Within DFT-PBEsol, Hf1 O4 Zr1 in I4₁/a is found to have a ρ_calc of 8.380 g/cm^3, an average nearest-neighbor distance of 2.064 angstrom, a cell length a of 5.057 angstrom, a lattice constant c of 10.34 angstrom and an average distance from Zr to its 4 nearest neighbors of 2.073 angstrom. Within PBE0@PBE, the (100) surface of alpha-cristobalite-like CO2 in P41212 (8.0 Å film) is found to have a calculated band gap of 7.25 eV. The neutral ruthenium vacancy (next to 4 Nb and 8 Ru) in Nb1 Ru6 Ta1 in P4/mmm (32-atom cell, from the pure elements) was studied in DFT (LDA), where its energy of formation equals 2.54 eV. Zr₂CSn MAX phase was studied in DFT-PBE, where its N(E) within ~0.4 eV of EF equals 0.362 states/eV per atom. Within AM05, Co1 Ni1 Si4 in R-3m is found to have a N(E) within ~0.4 eV of EF of 0.187 states/eV per atom. Measurements on O3 Pb1 Zr1 (Pbam) find a volume of 14.27 Å³/atom (100 K, diffraction). Within DFT-PBEsol, O3 Pb1 Zr1 in P4mm is found to have a V/N of 14.4 Å^3/atom. Within DFT-PBEsol, a (0001) slab of hexagonal TaSi₂ (8.7 Å film) is found to have an average nearest-neighbor distance of 2.577 angstrom, a film thickness (nucleus to nucleus) of 6.714 angstrom and a minimum atomic pair distance r_min of 2.527 angstrom. Within DFT-PBEsol, a (010) slab of Cd1 Mg2 O3 in Immm (8.9 Å film) is found to have a surface energy σ of 0.75 J m⁻². Within DFT-r2SCAN, a 2D form of S3 Se1 Ti2 in Cm (3 layers) (remark: doubtful) is found to have an electron affinity χ of 5.88 eV. Within PBE+D3(BJ), a 2D form of S1 Se1 Sn1 in P6₃mc (4 layers) is found to have a cleavage energy Ecl of 0.36 J m⁻². Within DFT-HSE06, a (110) slab of Cd1 Te2 Zn1 in I-42d (11.1 Å film) is found to have a calculated band gap of 2.36 eV. Measurements on In2O3 (Ia-3) find an ionisation energy of 8.15 eV. Within HSE06@PBE, a (0001) slab of corundum-type In₂O₃ (12.3 Å film) is found to have an ionization potential of 7.35 eV. In experiments on Li2O (Fm-3m), the band gap is 8.0 eV (single crystal). Li2O in Fm-3m was studied in DFT-PBEsol, where its calculated band gap equals 4.86 eV. Within DFT-r2SCAN, a (11-20) slab of C1 Nb1 Ti1 in P3m1 (4.6 Å film) is found to have a N(E) within ~0.2 eV of EF of 0.655 states/eV per atom. The neutral silicon vacancy (site 1 of 2) in Ge1 O8 Si3 in C2 (24-atom cell) was studied in DFT-r2SCAN, where its total magnetization of the cell equals 4 μ_B. A (111) slab of Fe in Fm-3m (11.8 Å film) was studied in DFT-PBE (remark: doubtful), where its N(E) within ~0.2 eV of EF equals 2.092 states/eV per atom.